DFT results

Compound	Space group	System	Method	Remark	Result	lab value
α-MnS	-	-	DFT-HSE06	-	average volume per atom 17.6 A^3/atom	volume 17.82 Å³/atom (diffraction)
cubic BAs	-	-	r2SCAN+rVV10	-	theoretical Eg^dir 3.43 eV	smallest direct gap 4.12 eV (zinc blende, 300 K, spectroscopic ellipsometry)
Ge31ReTe8Se24	R3m	-	r2SCAN+rVV10	-	heat of formation -0.09 eV per atom	-
ordered TiFe2Sn0.5Si0.5	P4/mmm, tetragonal	compare: mixture	RPBE against the same mixture relaxed again	-	RPBE energy relative to the mixture of competing phases 21 meV atom⁻¹	-
Bi2 Ga3 La3 O12	Ia-3d, cubic	-	DD-r2SCANH with spin-orbit coupling	-	theoretical band gap 3.83 eV	-
Cr4 F2 O5	P-1, triclinic	-	r2SCAN+U+rVV10	-	average volume per atom 10.2 A^3/atom	-
K1 O8 V5	C2/m, monoclinic	-	DFT-r2SCAN	-	bulk modulus K 105 GPa	-
Ba1 La1 N2 O3 Si1 Y1	Fmmm, orthorhombic	-	PBEsol ΔSCF, scaled to measurement	-	estimated position of the lowest-energy 4f–5d absorption of trivalent cerium 2.25 eV	-
Sc7IrMo8O32	C2/m	-	DFT-r2SCAN	-	theoretical density 5.40 g/cm3; ΔE vs. competing phases 97 meV atom⁻¹; atomization energy per atom 6.20 eV per atom	-
Ba4 O19 Rh6	I23, cubic	-	DFT-r2SCAN	-	heat of formation -1.46 eV per atom	-
La3 Ni4 Sm1	P3m1, trigonal	point defect H_i	DFT-r2SCAN	4f moments left out	single-atom hydrogen binding energy in the host 0.98 eV; relaxation volume of one H interstitial -0.1 Å3; total magnetic moment of the cell with one extra H atom relative to the pristine cell 0.05 μB	-
SnGe8As	R-3m	-	r2SCAN+rVV10	-	modulus of elasticity in shear 43 GPa; modulus of elasticity 105 GPa	-